formula  space group  case  method  result  measured
HoNiAs  P63/mmc  -  PBE  lattice constant a 4.053 Å; lattice constant c 15.21 Å  -
cubic V2FeNi3Ga2  Pn-3m  -  PBE  lattice constant a 5.795 Å  -
monoclinic Ag2NiSn  Pm  (001)-plane biaxial strain: +2.4%  PBE  lattice constant a 5.699 Å; lattice constant b 4.600 Å; lattice constant c 5.508 Å; density 9.113 g/cm³; mean distance to the nearest neighbour 2.671 Å; shortest distance from Sn to its first shell of neighbours 2.574 Å  -
Ti2Si2N4SO  Cm  -1% biaxial strain in the (001) plane  PBE  lattice constant a 5.283 Å; lattice constant b 9.757 Å; lattice constant c 5.199 Å; density 3.216 g/cm³; mean distance to the nearest neighbour 1.790 Å; shortest distance from Ti to its first shell of neighbours 1.863 Å  -
orthorhombic EuLa3Pt5As8  Amm2  -  PBE+U  lattice constant a 6.109 Å; lattice constant b 6.468 Å; lattice constant c 19.02 Å  -
rhombohedral NaAlO2  R3m  external pressure of 4.5 GPa  PBE  lattice constant a 2.878 Å; lattice constant c 17.24 Å; density 3.302 g/cm³; mean distance to the nearest neighbour 1.983 Å; mean distance from the Na site to its first shell of neighbours 2.139 Å  NaAlO2 (β, Pna21) at ambient pressure: density 2.74 g/cm³
Ti4VCN4  Immm  -  r2SCAN  lattice constant a 2.990 Å; lattice constant b 4.215 Å; lattice constant c 14.99 Å; density 5.456 g/cm³; mean distance to the nearest neighbour 2.104 Å; shortest distance from Ti to its first shell of neighbours 2.094 Å  -
rhombohedral CoNi2TeO6  R3  -  PBE  lattice constant a 5.160 Å; lattice constant c 13.99 Å; density 6.177 g/cm³; mean distance to the nearest neighbour 2.010 Å  -
orthorhombic AlB3N4  Pmm2  external pressure of 3 GPa  rev-vdW-DF2  lattice constant a 2.621 Å; lattice constant b 5.900 Å; lattice constant c 9.367 Å; density 2.647 g/cm³; mean distance to the nearest neighbour 1.478 Å; shortest distance from B to its first shell of neighbours 1.414 Å  -
tetragonal TiCrN2  P4/mmm  (110)-plane biaxial strain: +1.2%  PBEsol  lattice constant a 2.950 Å; lattice constant c 4.183 Å; density 5.833 g/cm³; mean distance to the nearest neighbour 2.068 Å; shortest distance from N to its first shell of neighbours 2.068 Å; longest distance from N to its first shell of neighbours 2.104 Å  -
alpha-quartz SiO2  P3221  +1.5% uniaxial strain along [0001]  PBEsol  lattice constant a 4.951 Å; lattice constant c 5.535 Å; density 2.548 g/cm³; mean distance to the nearest neighbour 1.621 Å; shortest distance from Si to its first shell of neighbours 1.621 Å; longest distance from Si to its first shell of neighbours 1.625 Å  unstrained SiO2 (α-quartz, P3221): a = 4.914, c = 5.405 Å; unstrained SiO2 (β-quartz (low-temperature, trigonal), P3121): density 2.65 g/cm³ (298 K)
ZnCdSi2O6  Cm  +1.5% biaxial strain in the (010) plane  PBEsol  lattice constant a 11.70 Å; lattice constant b 2.810 Å; lattice constant c 6.058 Å; density 5.575 g/cm³; mean distance to the nearest neighbour 1.843 Å; shortest distance from Zn to its first shell of neighbours 1.947 Å  -
trigonal Cr2Te3  P-31c  (0001)-plane biaxial strain: +1%  PBEsol  lattice constant a 6.830 Å; lattice constant c 11.84 Å; density 6.761 g/cm³; mean distance to the nearest neighbour 2.690 Å; shortest distance from Te to its first shell of neighbours 2.686 Å; longest distance from Te to its first shell of neighbours 2.752 Å  unstrained Cr2Te3 (P-31c): density 7 g/cm³; unstrained Cr2Te3 (trigonal, Cr-deficient NiAs-type, P-31c): a = 6.814, c = 12.073 Å (diffraction)
rhombohedral CdHgAsBr  R3m  -2.4% uniaxial strain parallel to [0001]  PBEsol  lattice constant a 4.485 Å; lattice constant c 20.95 Å; density 6.387 g/cm³; mean distance to the nearest neighbour 2.624 Å; shortest distance from Cd to its first shell of neighbours 2.597 Å; longest distance from Cd to its first shell of neighbours 2.597 Å  -
Mo3ReS6Se2  Cm  -0.75% biaxial strain in the (100) plane  PBE+D3(BJ)  lattice constant a 25.13 Å; lattice constant b 3.136 Å; lattice constant c 5.469 Å; density 6.500 g/cm³; mean distance to the nearest neighbour 2.410 Å; shortest distance from Re to its first shell of neighbours 2.368 Å  -
tetragonal NaLaSn2O6  P4/mmm  external pressure of 12 GPa  PBE  lattice constant a 3.969 Å; lattice constant c 8.078 Å; density 6.463 g/cm³; mean distance to the nearest neighbour 2.147 Å; shortest distance from Sn to another atom 1.966 Å  -